Relaxed structures from a DFT study of interstitial P in SiC (F-43m)

They can include metastable forms and reference structures, such as a clean host or a free molecule. Learned potentials proposed many of the starting structures, and made any amorphous part.

A periodic cell (C36PSi36, charge -1), relaxed in r2SCAN with forces of up to 0.36 eV/Å left:
73
Lattice="0 -4.3567 8.7134 8.7134 0 4.3567 -4.3567 8.7134 0" pbc="T T T"
C -1.101 3.261 1.12
P 1.188 1.16 1.221
Si -2.202 4.349 2.193
Si 2.131 4.304 2.216
Si 0.026 6.477 2.186
Si 2.324 -0.191 2.372
Si -0.151 2.288 2.392
C 1.06 -1.154 3.331
C -1.168 1.069 3.343
C 3.308 1.059 3.345
C -1.099 5.417 3.284
C 3.241 5.445 3.305
C 1.093 7.59 3.276
C 1.051 3.303 3.38
Si -0.036 -0.014 4.375
Si 4.386 -0.035 4.387
Si 2.164 2.186 4.37
Si 6.552 2.157 4.393
Si 4.342 4.342 4.362
Si -0.027 4.359 4.424
Si -2.196 6.482 4.382
Si 2.181 6.519 4.374
C 3.256 -1.116 5.402
C 1.069 1.105 5.412
C -1.133 3.224 5.443
C -3.301 5.389 5.443
C 5.455 1.067 5.472
C 3.262 3.255 5.45
C 5.429 5.434 5.462
C 1.085 5.452 5.461
C 3.27 7.632 5.46
Si -0.085 -2.205 6.445
Si 4.353 -2.171 6.532
Si 2.169 0.022 6.468
Si -0.027 2.161 6.54
Si 4.344 2.17 6.541
Si -2.211 4.286 6.515
Si 2.159 4.335 6.537
Si 6.532 -0.009 6.564
Si 4.342 6.517 6.55
C 0.916 -1.024 7.357
C -1.077 5.335 7.523
C 5.453 -1.117 7.602
C -1.103 1.06 7.63
C 3.235 1.099 7.605
C -3.29 3.201 7.597
C 1.064 3.249 7.624
C 5.431 3.242 7.629
C 3.244 5.418 7.624
Si 2.409 -1.836 8.004
Si 6.491 -2.2 8.688
Si 0.031 -0.061 8.708
Si 4.266 -0.105 8.665
Si -2.187 2.144 8.717
Si 2.162 2.163 8.704
Si -0.036 4.333 8.71
Si 4.327 4.315 8.703
Si 6.46 2.136 8.756
C 2.038 -1.716 9.68
C 5.419 -3.303 9.803
C 7.546 -1.117 9.757
C 5.375 1.021 9.802
C 1.104 1.058 9.798
C -1.067 3.2 9.822
C 3.25 3.234 9.802
C 3.386 -1.089 10.058
Si 6.509 -0.029 10.897
Si 4.314 2.114 10.886
Si 2.15 4.313 10.874
Si 4.428 -2.225 10.995
C 7.586 -3.289 11.946
C 5.487 -1.112 12.045
Si 4.29 4.273 12.941

A periodic cell (C36PSi36, charge +1), relaxed in r2SCAN with forces of up to 0.80 eV/Å left:
73
Lattice="0 -4.3567 8.7134 8.7134 0 4.3567 -4.3567 8.7134 0" pbc="T T T"
P 0.34 -0.328 0.869
C -1.086 3.27 1.096
C 1.149 1.197 1.311
Si -2.182 4.358 2.186
Si 2.174 4.365 2.186
Si 0.001 6.538 2.182
Si 2.256 -0.001 2.28
Si -0.015 2.257 2.257
C 1.098 -1.089 3.336
C -1.09 1.114 3.281
C 3.312 1.104 3.331
C 1.117 3.311 3.299
C -1.084 5.453 3.277
C 3.285 5.461 3.273
C 1.097 7.643 3.279
Si 0.044 4.382 4.349
Si 0 0.039 4.365
Si 4.382 0.013 4.396
Si -2.175 2.178 4.359
Si 2.19 2.195 4.383
Si 6.528 2.195 4.37
Si 4.356 4.356 4.372
Si -2.153 6.548 4.379
Si 2.187 6.553 4.378
C -1.019 3.261 5.38
C -3.276 5.445 5.448
C 3.28 -1.082 5.464
C 1.093 1.1 5.458
C 5.467 1.096 5.471
C 3.268 3.279 5.467
C 5.426 5.434 5.469
C 1.099 5.463 5.464
C 3.171 7.566 5.673
Si -0.009 -2.067 6.439
Si -2.077 4.35 6.407
Si 4.351 -2.175 6.542
Si 2.177 0.008 6.537
Si -0.003 2.177 6.542
Si 4.355 2.189 6.549
Si 6.48 0.027 6.621
Si 2.177 4.357 6.553
Si 4.366 6.468 6.639
C -3.12 3.11 7.258
C 1.066 -1.09 7.621
C 5.399 -1.104 7.64
C -1.116 1.111 7.639
C 3.258 1.091 7.63
C 1.074 3.274 7.627
C 5.445 3.269 7.644
C -1.129 5.43 7.607
C 3.251 5.412 7.685
Si 2.155 -2.178 8.722
Si 6.509 -2.166 8.714
Si -0.022 0.017 8.712
Si 4.325 -0.038 8.699
Si -2.242 2.24 8.747
Si 2.148 2.17 8.706
Si 4.349 4.34 8.722
Si -0.036 4.358 8.695
C 5.439 1.02 9.736
C 5.376 -3.247 9.759
C 3.244 -1.092 9.812
C 7.6 -1.033 9.757
C 1.081 1.089 9.808
C -1.076 3.286 9.821
C 3.251 3.262 9.817
Si 4.352 2.06 10.773
Si 2.058 4.369 10.803
Si 4.342 -2.166 10.905
Si 6.524 0.014 10.895
C 7.491 -3.133 11.761
C 5.44 -1.08 11.986
Si 4.347 4.335 12.011

A periodic cell (C36PSi36, atomic moments summing to 0.4 μB), relaxed in r2SCAN with forces of up to 0.26 eV/Å left:
73
Lattice="0 -4.3567 8.7134 8.7134 0 4.3567 -4.3567 8.7134 0" pbc="T T T"
C 1.097 1.127 1.089
C -1.1 3.278 1.076
Si -2.168 4.407 2.139
Si 2.156 0.014 2.188
Si 0.015 2.212 2.175
Si 0.007 6.572 2.156
C 1.102 3.301 3.249
C -1.07 5.479 3.234
C 3.256 5.491 3.225
C 1.086 -1.087 3.253
C -1.075 1.107 3.27
C 3.209 1.054 3.277
C 1.092 7.65 3.259
C 5.3 2.931 3.409
Si 2.186 2.201 4.34
Si -2.143 2.29 4.269
Si 0.026 4.41 4.324
Si 4.42 4.396 4.267
Si -2.158 6.549 4.33
Si 2.189 6.567 4.342
Si 0.011 0.007 4.35
Si 4.352 0.003 4.36
Si 6.528 2.076 4.461
C 3.272 -1.083 5.443
C 1.092 1.105 5.441
C -1.047 3.318 5.404
C 3.29 3.289 5.399
C -3.202 5.411 5.403
C 1.107 5.481 5.428
C 5.474 5.486 5.414
C 3.284 7.646 5.441
C 5.444 1.025 5.519
Si 0.116 -2.254 6.513
Si 4.374 -2.158 6.53
Si 2.195 0.022 6.525
Si 4.362 2.202 6.517
Si 0.08 2.288 6.49
Si -2.134 4.382 6.513
Si 2.218 4.374 6.481
Si 4.371 6.544 6.512
Si 6.554 -0.016 6.57
C 1.111 -1.081 7.596
C 3.278 1.113 7.621
C 1.14 3.333 7.593
C 5.458 3.327 7.555
C -3.267 3.37 7.614
C 3.289 5.433 7.556
C -1.07 5.472 7.614
C 5.47 -1.09 7.652
C -0.982 1.384 7.664
Si 6.551 -2.248 8.638
Si -0.035 0.012 8.645
Si 0.01 -4.313 8.722
Si 2.199 -2.15 8.707
Si 4.384 0.037 8.715
Si 2.176 2.214 8.688
Si 0.01 4.378 8.691
Si 4.368 4.375 8.672
Si -2.181 2.31 8.754
C 7.761 -1.299 9.661
C 5.38 1.363 9.667
C 5.438 -3.255 9.787
C 3.293 -1.06 9.812
C 1.072 1.114 9.759
C -1.079 3.345 9.83
C 3.225 3.345 9.77
Si 4.276 -2.265 10.889
Si 2.173 0.04 10.866
Si 4.292 2.314 10.884
Si 2.158 4.381 10.879
Si 6.739 -1.002 11.089
P 6.199 0.922 11.176
C 7.627 -3.265 11.969
